Calculated properties

Task: estimate the GGA-PBEsol result for the (110) surface of LaY4Au5 in P4/mmm (7.5 Å film).
Answer: workfunction 3.26 eV

Task: estimate the GGA-PBEsol result for a (11-20)-oriented CHfTeZr surface in P-3m1 (5.2 Å film).
Answer: surface energy γ 1.86 J/m²

Q: What does r²SCAN give for SnSi7 in P21/m?
A: The density of states within about 0.4 eV of the Fermi energy is 0.124 states/eV per atom.

Task: estimate the RS-DDH result for Ta_Zr in zircon (ZrSiO4) (1 in 8).
Answer: computed maximum gap around the Fermi energy 4.242 eV, computed energy of the lowest unoccupied state relative to the highest occupied state 2.982 eV, total magnetization of the cell 1 μB and maximum site-projected spin moment 0.779 μB
Experimentally, undoped ZrSiO4 (I41/amd) has a band gap of 7.1 eV (estimate from synchrotron-excited luminescence spectra).

Q: What does r²SCAN+D3(BJ)-ATM give for a (100)-oriented ordered Mg0.4Zn0.6Se surface in I-4m2 (6.1 Å film) (remark: doubtful: it includes the strain energy of another functional's geometry)?
A: The surface energy γ is 0.59 J/m².

Q: What does TASK give for lithium cadmium gallium telluride (LiCd2GaTe4) in I-42m?
A: The hole eff. mass (directional harmonic avg.) is 0.358 mₑ.

Task: estimate the HSE result for Bi_Sn in Zr-Sn compound Zr2Sn in P4/nmm (1 in 8).
Answer: density of states within about 0.4 eV of the Fermi energy 0.623 states/eV per atom

Task: estimate the GGA-PBEsol result for the (101) surface plane of Zr-Ti-Ag compound Zr3Ti2Ag in P4/mmm (11.9 Å film).
Answer: surface energy γ 1.83 J/m²

Q: What does HSE give for neutral V_Cl (5-fold site) in francium copper chloride (FrCuCl3) in C2/c (30-atom cell)?
A: The computed maximum gap around the Fermi energy is 2.434 eV, the computed energy of the lowest unoccupied state relative to the highest occupied state is 0.399 eV, the total magnetization of the cell is 5 μB and the maximum site-projected spin moment is 0.665 μB.

Task: estimate the GGA-PBEsol result for Mo_Nb (next to 8 Nb) in Nb-Ru compound Nb3Ru in Fm-3m (1 in 24) (remark: doubtful: the k-mesh, or the interpolation on it, may be too coarse).
Answer: density of states within about 0.4 eV of the Fermi energy 0.571 states/eV per atom

Q: What does GGA-PBEsol give for neutral Si_Ge in ordered Si1.5Ge0.5C in Pmn21 (24-atom cell)?
A: The density of states within about 0.4 eV of the Fermi energy is 0.126 states/eV per atom.

Task: estimate the r²SCAN result for the (100) surface plane of yttrium nickel germanide (YNiGe2) in Cmcm (8.1 Å film).
Answer: mean NN distance 2.472 Å, geometric slab thickness excluding atomic radii 6.608 Å and minimum atomic pair distance r_min 2.290 Å

Task: estimate the LDA result for Al7CoCu2Ni3Pt in Amm2.
Answer: density of states within about 0.4 eV of the Fermi energy 0.341 states/eV per atom

Task: estimate the GGA-PBEsol result for the (101) surface plane of Ti-Ag compound Ti2Ag in I4/mmm (5.6 Å film).
Answer: surface energy γ 2.01 J/m²

Task: estimate the RS-DDH result for H_O (site 3 of 4) in monocalcium aluminate in P21/m (1 in 16).
Answer: computed maximum gap around the Fermi energy 5.584 eV, computed energy of the lowest unoccupied state relative to the highest occupied state 2.406 eV, total magnetization of the cell 1 μB and maximum site-projected spin moment 0.080 μB

Task: estimate the GGA-PBEsol result for the Ba-Ca-Hg-Bi compound BaCaHgBi2 in Cmc21.
Answer: G_H 17.77 GPa, Young's modulus (Voigt–Reuss–Hill average) 45.17 GPa, Voigt-Reuss-Hill Poisson ratio ν_VRH 0.271, longitudinal sound velocity v_l (polycrystalline) 2.671 km s⁻¹, polycrystalline transverse sound velocity 1.497 km s⁻¹ and θ_D^el 154.1 K

Task: estimate the HSE12s result for the (11-20) surface plane of rubidium niobium chloride (RbNbCl6) in R-3m (14.4 Å film).
Answer: computed VBM–CBM gap 3.32 eV

Q: What does AM05 give for Be4Bi3P4SbSn4 in P1 (remark: doubtful: it includes the strain energy of another functional's geometry)?
A: The BeSnPBi–BeSnPSb mixing energy (Cc endmembers as reference) is 1.114 meV atom⁻¹.

Task: estimate the GGA-PBEsol result for SrMg5Pd2 in Immm.
Answer: formation energy from the elements -0.40 eV atom⁻¹

Q: What does r²SCAN+SOC give for GeLaSeY in R3m?
A: The density of states within about 0.2 eV of the Fermi energy is 0.177 states/eV per atom and the ⟨v_F⟩ is 3.738 10⁵ m/s.

Task: estimate the HSE result for the (100) surface of Hf2Ta3VC6 in C2/m (9.4 Å film).
Answer: density of states within about 0.2 eV of the Fermi energy 0.298 states/eV per atom

Task: estimate the HSE result for the (10-11) surface plane of Ta-Nb-Ni compound Ta5Nb2Ni6 in R-3m (12.5 Å film).
Answer: density of states within about 0.2 eV of the Fermi energy 0.706 states/eV per atom

Task: estimate the GGA-PBEsol result for neutral V_Si in ordered SnGe0.5Si1.5N4 in R3m (28-atom cell) (remark: doubtful: the moment doesn't fit the electron count, so bands are partly filled on this k-mesh).
Answer: total magnetization of the cell 2.345 μB and maximum site-projected spin moment 0.379 μB

Q: What does HSE give for strontium copper zirconium selenide (Sr2Cu2ZrSe5) in C2/m?
A: The computed maximum gap around the Fermi energy is 0.675 eV and the computed energy of the lowest unoccupied state relative to the highest occupied state is 0.675 eV.